When FeRh in Cmmm is calculated with DFT (LDA), the V/N is 12.4 Å3/atom. Measurements on FeRh (Pm-3m) find a volume of 13.41 Å³/atom (diffraction).
When B3AlN2As2 in P3m1 is calculated with DFT (LDA), the V/N is 10.7 Å3/atom.
We ran AM05 on α-quartz silicon(IV) oxide in P3_221 and found that its V/N is 12.3 Å3/atom. In experiments on it, the volume is 12.56 Å³/atom (diffraction).
When cubic perovskite strontium titanium oxide (+2% biaxial strain in the (001) plane) is calculated with PET-MAD-S 1.6 (machine-learned potential), the V/N is 12.3 Å3/atom. When unstrained SrTiO3 (Pm-3m) is measured, the volume is 11.85 Å³/atom (diffraction).
When AgBSi in P6_3/mmc (at 2.5 GPa) is calculated with DFT-PBEsol, the V/N is 13.4 Å3/atom.
We ran PET-MAD-S 1.6 (machine-learned potential) on ordered Ga0.5Al0.5As in F-43m and found that its V/N is 22.9 Å3/atom.
When fluorite-type cobalt disilicide (+1% uniaxial strain along [111]) is calculated with DFT-r2SCAN, the V/N is 12.6 Å3/atom. Measurements on unstrained CoSi2 (Fm-3m) find a volume of 12.87 Å³/atom (diffraction).
When Hg6S2SeTe3 in Cm is calculated with Stillinger-Weber (force field), the V/N is 29.6 Å3/atom.
When SnPt2Sb2Te6 in R3m (-1% biaxial strain in the (0001) plane) is calculated with rev-vdW-DF2, the V/N is 27.5 Å3/atom.
When Al2AsGa3Sb4 in Imm2 is calculated with PET-OMat-S (machine-learned potential), the V/N is 28.8 Å3/atom.
We ran r2SCAN+rVV10 on Na2NbO6Ta in R-3 and found that its V/N is 11.7 Å3/atom.
When Cu2SSe3SnZn in Cm (+2% biaxial strain in the (001) plane) is calculated with PBE+D3, the V/N is 22.7 Å3/atom.
When rhombohedral perovskite lanthanum cobaltate is calculated with PET-OMat-S (machine-learned potential), the V/N is 11.5 Å3/atom. Measurements on LaCoO3 (Pm-3m) find a volume of 11.15 Å³/atom (diffraction).
We ran CHGNet 0.3.0 (machine-learned potential) on MgZnO2 in P3m1 (+1% biaxial strain in the (0001) plane) and found that its V/N is 12.4 Å3/atom.
We ran MACE-MPA-0+D3(BJ) (machine-learned potential) on titanium orthosilicate (TiSiO4) in P6_3mc (+1% biaxial strain in the (0001) plane) and found that its V/N is 20.9 Å3/atom.
When MoO8TaV in Cm (-2% uniaxial strain along [001]) is calculated with DFT-r2SCAN, the V/N is 13.2 Å3/atom.